Computed values

Formula & Space group & System & Theory & Remark & Result & experimental value \\
\hline
Ta₂CN & #187 & +2.4% uniaxial strain along [0001] & optB88-vdW & - & density of states within about 0.2 eV of the Fermi level 0.536 states/eV per atom; mean Fermi velocity 3.770 10⁵ m/s; energy relative to the unstrained cell 15.03 meV/atom; uniaxial stress, positive in tension 17.47 GPa & - \\
NiLa₂O₄ & #69 & -2.4% biaxial strain in the (110) plane & PET-OMat-S (machine-learned potential) & - & volume 13 Å³ per atom & unstrained NiLa2O4 (Cmce): volume = 13.46 Å³/atom (diffraction) \\
Hf₅TaC₄Si₂ & #164 & - & GGA-PBE & doubtful: it includes the strain energy of another functional's geometry & formation energy -0.9 eV per atom & - \\
TlCu₂LaBa₂O₇ & #25 & -0.5% uniaxial strain along [001] & r²SCAN & - & lattice constant a 3.913 Å; lattice constant b 12.66 Å; lattice constant c 3.914 Å; density 7.341 g/cm³; mean distance to the nearest neighbour 2.172 Å; shortest distance from Ba to its first shell of neighbours 2.621 Å & - \\
BiVLi₂O₆ & #146 & - & r2SCAN+rVV10 & - & hole mass (harmonic mean over directions) 1.492 m_e & - \\
SnO2 & P213 & - & LDA & - & density 4.360 g/cm³; lattice constant a 7.715 Å & SnO2 (P42/mnm): density = 6.99 g/cm³ \\
RuZrSr₂O₆ & #123 & - & GGA-PBEsol & not the ground state & volume 13 Å³ per atom & - \\
PtSn₂S₅Se & #8 & +1% biaxial strain in the (100) plane & r2SCAN+rVV10 & - & computed smallest direct gap 1.309 eV & - \\
YLuO₃ & #156 & -1% uniaxial strain along [11-20] & GGA-PBEsol & - & lattice constant a 3.608 Å; lattice constant c 5.751 Å; density 8.065 g/cm³; mean distance to the nearest neighbour 2.223 Å; shortest distance from Lu to its first shell of neighbours 2.139 Å; mean transverse strain 0.478 % & - \\
SnRbCsCl₆ & #216 & - & GGA-PBEsol & - & formation energy -1.6 eV per atom & - \\
ZnPb3 & P63/mmc & - & GGA-PBE & - & formation energy 0.1 eV per atom & - \\
FeSc₅N₆ & #164 & - & PET-OMat-S (machine-learned potential) & - & bulk modulus 195 GPa & - \\
Sn₂SbS₂Br₃ & #36 & on the lattice of Sn2SbS2I3 & rev-vdW-DF2 & - & mean distance to the nearest neighbour 2.707 Å; mean distance from the Br site to its 2 nearest neighbours 2.931 Å & - \\
Mg8S4Te3Se & P3m1 & - & GGA-PBE & - & computed band gap 1.7 eV & - \\
GaS & P-6m2 & - & PBE0 & - & computed band gap 3.0 eV & GaS (P63/mmc): band gap = 2.4 eV (approximate) \\
Ge4SSe2Te & Pm & - & r²SCAN & doubtful: it includes the strain energy of another functional's geometry & formation energy -0.1 eV per atom & - \\
ordered Sc₀.₅In₀.₅N & #164 & +2.4% uniaxial strain along [0001] & HSE06 & - & computed band gap 1.7 eV & - \\
Nb₂O₅ & #11 & +2.4% uniaxial strain along [100] & PBE+D3(BJ) & - & lattice constant a 6.848 Å; lattice constant b 3.787 Å; lattice constant c 6.969 Å; density 4.885 g/cm³; mean distance to the nearest neighbour 1.846 Å; shortest distance from O to its first shell of neighbours 1.719 Å & unstrained Nb2O5 (phase not stated): density = 4.55 g/cm³ \\
Sn4S5Te3 & Cm & - & GGA-PBEsol & - & lattice constant a 13.22 Å; lattice constant b 7.389 Å; lattice constant c 7.756 Å; density 5.402 g/cm³; mean distance to the nearest neighbour 2.664 Å; β of the conventional cell 124.3 ° & - \\
MgK₂O₂ & #71 & - & GGA-PBE & - & bulk modulus 41 GPa & - \\
HfMoS4 & - & sheet, on the lattice of WMoS4 & GGA-PBE & - & work function 6.0 eV & - \\
ordered Si₀.₅Ge₁.₅N₂O & #1 & - & MACE-MPA-0+D3(BJ) (machine-learned potential) & - & volume 13 Å³ per atom & - \\
TaTe₂ & #194 & - & LDA & - & density of states within about 0.2 eV of the Fermi level 0.900 states/eV per atom & - \\
TlI & - & freestanding sheet, +0.5% biaxial strain in its plane & HSE06@PBE & - & computed smallest direct gap 3.357 eV & - \\